With vdW-DF-cx, we obtain for Al [Fm-3m] an electronic DOS in a window of about ±0.2 eV centered on the Fermi energy of 0.385 states/eV per atom, an average Fermi velocity of 14.83 10⁵ m/s, a G$_H$ of 33.72 GPa, a Young's modulus (Voigt–Reuss–Hill average) of 88.72 GPa, an elastic stiffness coefficient c$_{11}$ of 119.1 GPa and an elastic stiffness coefficient c$_{12}$ of 60.77 GPa. Experimentally, it has a shear modulus of 26.1 GPa, a Young's modulus of 70 GPa (bulk), a C11 of 108.2 GPa (single crystal, 293 K, isothermal) and a C12 of 60.41 GPa (single crystal, 300 K).
Calculations on TiNbN$_2$ [P4/mmm, No. 123] (-1.5% equibiaxial strain in (001)) with DFT-PBE yield an out-of-plane strain ε$_⊥$ for the (001) orientation of 0.781 %.
Calculations on WN [F-43m] with rSCAN yield an electronic DOS in a window of about ±0.2 eV centered on the Fermi energy of 0.872 states/eV per atom, an average Fermi velocity of 5.023 10⁵ m/s and an energy relative to wurtzite of 295.5 meV atom⁻¹.
Calculations on LiBS2 [P3m1] (+2% uniaxial strain along [0001]) with rev-vdW-DF2 yield an electron effective mass of 0.41 m0.